Simulation summary

HSE06 predicts that CuBe$_{2}$BS$_{4}$ [I$\bar{4}$] has a calculated least direct gap of 3.05 eV, a density of 3.21 g/cm³ and an energy above competing phases of 43 meV/atom. r²SCAN+rVV10 gives Ba$_{3}$SnS [Pnma] a calculated least direct gap of 0.31 eV. HSE06 gives RhAsS [Pmn2$_{1}$] a calculated least direct gap of 1.78 eV. HSE06 gives CBrCl3 [R3m] a calculated least direct gap of 4.41 eV. HSE06 predicts that Mn2SbBr [R-3m] has a calculated least direct gap of 1.57 eV. r²SCAN+rVV10 predicts that Cs2LiAlCl6 [P-3m1] has a calculated least direct gap of 5.50 eV. HSE06 predicts that 6R-lead iodide has a calculated least direct gap of 3.16 eV. When PbI2 (P-3m1) is measured, the band gap is 2.55 eV. HSE06 predicts that Sr3Au2O6 [P1] has a calculated least direct gap of 2.71 eV. HSE06 predicts that Be$_{2}$Sb$_{2}$O$_{5}$ [C2/c] has a calculated least direct gap of 3.40 eV. HSE06 predicts that alpha-sodium borohydride [F$\bar{4}$3m] has a calculated least direct gap of 8.18 eV. HSE06 predicts that TlICl [P4/nmm] has a calculated least direct gap of 1.92 eV. HSE06 predicts that LiTlO2 [Fd-3m] has a calculated least direct gap of 2.12 eV. HSE06 gives KNa(BH$_{4}$)$_{2}$ [R$\bar{3}$m] a calculated least direct gap of 7.51 eV. HSE06 predicts that Cs2CuSbCl6 [Fm-3m] has a calculated least direct gap of 2.83 eV. HSE06 gives BaPb$_{2}$BrF$_{5}$ [P4/nmm] a calculated least direct gap of 4.49 eV. r²SCAN+rVV10 gives Cs$_{2}$SnI$_{2}$Cl$_{2}$ [Fmm2] a calculated least direct gap of 1.74 eV. When Cs2SnI2Cl2 (I4/mmm) is measured, the band gap is 2.62 eV. HSE06 gives NaAgCrO$_{4}$ [Pnma] a calculated least direct gap of 3.21 eV. HSE06 gives CaLu2Po4 [P2/m] a calculated least direct gap of 0.98 eV. HSE06 predicts that CaCl$_{2}$F$_{12}$ [P4/nbm] has a calculated least direct gap of 3.73 eV. HSE06 gives PdCl2 [C2/m] a calculated least direct gap of 2.75 eV. HSE06 gives Tl2SnF6 [P-3m1] a calculated least direct gap of 5.55 eV. r²SCAN gives KAg$_{3}$Se$_{2}$ [C2/m] a calculated least direct gap of 0.39 eV. HSE06 gives CuCd2AlTe4 [I-42m] a calculated least direct gap of 1.81 eV, a density of 5.46 g/cm³ and an energy above competing phases of 14 meV/atom. HSE06 predicts that K$_{2}$HfAs$_{6}$O$_{12}$ [P$\bar{3}$] has a calculated least direct gap of 4.61 eV and a calculated band gap with spin-orbit coupling of 4.35 eV. HSE06 predicts that Li2GeO3 [Cmc21] has a calculated least direct gap of 5.73 eV. In the lab, Li2GeO3 (Cmc21) shows an optical gap of 6.0 eV. HSE06 predicts that NaCrTiS$_{4}$ [Pm] has a calculated least direct gap of 1.16 eV. HSE06 gives TlCa$_{2}$SbSe$_{4}$ [Cmmm] a calculated least direct gap of 0.32 eV. HSE06 gives NaAcPo$_{2}$ [P$\bar{3}$m1] a calculated least direct gap of 2.26 eV, a density of 6.91 g/cm³ and an energy above competing phases of 32 meV/atom. HSE06 gives Tl$_{2}$HgS$_{2}$ [Pbca] a calculated least direct gap of 1.83 eV and a calculated band gap with spin-orbit coupling of 1.62 eV. HSE06 predicts that K2Al2Sb2O7 [P-3m1] has a calculated least direct gap of 4.77 eV. r²SCAN predicts that KBeBO$_{3}$ [C2/m] has a calculated least direct gap of 4.98 eV. HSE06 predicts that Li$_{2}$WO$_{3}$(TeO$_{3}$) [R3] has a calculated least direct gap of 4.26 eV.